Cr2RhS4 (space group Fd-3m) | DFT-r2SCAN | largest atomic magnetic moment 2.58 μ_B | Js 0.33 T | spin polarization ratio at the Fermi energy (absolute value) 43 %
NiCr2O4 (space group I41/amd) | r²SCAN+U | largest atomic magnetic moment 2.44 μ_B | Js 0.16 T [experiment: net moment = 0.0429 μB/atom; NiCr2O4 (Fddd): ordered moment = 1.83 μB (for Ni, 2 K, neutron powder diffraction)]